Simulation summary

We ran PET-OMAD-S (machine-learned potential) on TlLuS2 (R-3m) and found that its volume is 23.8 Å³/atom.

When VC (P-6m2) is calculated with r²SCAN, the volume is 9.3 Å³/atom. In the lab, VC (Fm-3m) shows a volume of 9.14 Å³/atom (diffraction).

When BaZnF4 (Cmc21) (-0.5% uniaxial strain along [100]) is calculated with CHGNet 0.3.0 (machine-learned potential), the volume is 15.8 Å³/atom. In the lab, unstrained BaZnF4 (Cmc21) shows a volume of 14.79 Å³/atom (10 K, diffraction).

We ran mBJ on CdAlGaS4 (I-4) (biaxial ε∥ = -3%, (110) plane) and found that its hole mass (harmonic mean over directions) is 0.663 m_e.

When Li2MnF5 (C2/c) (uniaxial strain ∥ [010]: -1%) is calculated with PBEsol+U (remark: not the ground state), the largest spin moment on one atom is 3.692 μB.

When ZnCd3O4 (P-43m) (uniaxial strain ∥ [001]: +1.5%) is calculated with r²SCAN+D4, the computed smallest direct gap is 0.167 eV. Measurements on unstrained ZnCd3O4 (alloy, Fm-3m) find an optical gap of 2.8 eV.

We ran PBEsol on CuAu-I-type Ga2AsSb and found that its formation energy is -0.19 eV/atom.

When MgPbO2 (P4/nmm) is calculated with vdW-DF-cx, the volume is 18.1 Å³/atom.

When Ge2STe (R3m) is calculated with GLLB-SC, the computed smallest direct gap is 0.611 eV.

When GeBiSb3S7 (P3m1) is calculated with PBE, the computed smallest direct gap is 0.537 eV.

When IrPdNi2Ge4 (Pm) is calculated with rSCAN, the computed band gap is 0.00 eV.

We ran r²SCAN on MnPdGe (P-62m) (moments aligned ferromagnetically) and found that its magnetic moment is 1.23 μB/atom. Experimentally, MnPdGe (P-62m) has a saturation moment per atom of 1.167 μB (powder, 6 K, saturation magnetization).

We ran PBEsol on BaCaTi2O6 (Imm2) (biaxial ε∥ = +2%, (001) plane) and found that its longest distance from O to its first shell of neighbours is 2.011 Å and its strain normal to the (001) plane is -1.292 %.

We ran PBEsol on Ag (Fm-3m) and found that its volume is 16.7 Å³/atom. When it is measured, the volume is 17.05 Å³/atom (293 K, diffraction).

When Ga2PAs (Pmn21) is calculated with r²SCAN+rVV10, the volume is 21.3 Å³/atom.

When Al2AsSb (P3m1) is calculated with PBE+D3(BJ), the volume is 25.8 Å³/atom.

When In3AlB2N6 (P31m) is calculated with PBEsol (remark: doubtful: it includes the strain energy of another functional's geometry), the formation energy is -0.17 eV/atom.

We ran LDA on W3Mo5N8 (Pmm2) (ordered, space group Pmm2, 56% unlike pairs) and found that its lowest optical phonon at the zone centre (negative if imaginary) is 86.82 cm⁻¹.

We ran PBE on HfZrTi2O8 (C222) (uniaxial strain ∥ [001]: +1.6%) and found that its computed smallest direct gap is 2.251 eV.

When galena (PbS) (Fm-3m) is calculated with PBE, the volume is 27.4 Å³/atom. In experiments on it, the volume is 25.98 Å³/atom (200 K, diffraction).

We ran PBEsol+D3(BJ) on In2Ge4O11 (P-1) and found that its computed band gap is 1.01 eV.

We ran LDA on fcc Ni and found that its elastic constant C12 is 212.7 GPa, its elastic constant C44 is 157.4 GPa, its largest spin moment on one atom is 0.612 μB, its Poisson's ratio (Hill average) is 0.307, its longitudinal speed of sound in a polycrystal is 6.534 km/s and its transverse speed of sound in a polycrystal is 3.445 km/s. Experimentally, it has a C12 of 147 GPa (cubic, single crystal, 298 K), a C44 of 131.7 GPa (0 K), an ordered moment of 0.6 μB (for Ni, reduced to saturation at 0 K), a Poisson's ratio of 0.304 (A1 (fcc)), a longitudinal speed of sound of 5700 m/s (293 K) and a transverse speed of sound of 3105 m/s, or 3.105 km/s (fcc, polycrystal).

When B1 FeO is calculated with LDA, the density of states within about 0.2 eV of the Fermi level is 0.841 states/eV per atom, the mean Fermi velocity is 2.859 10⁵ m/s, the spin polarisation near the Fermi level is -58.21 % and the largest spin moment on one atom is 3.487 μB. When it is measured, the ordered moment is 4.03 μB (for Fe, for the composition Fe₀.₉₉O, at 8 K, by neutron diffraction, on a powder).

When SrRuO3 (I4/mcm) (+0.5% biaxial strain in the (001) plane) is calculated with MACE-MPA-0 (machine-learned potential), the energy relative to the unstrained cell is 0.328 meV/atom and the mean in-plane stress, positive in tension is 0.845 GPa.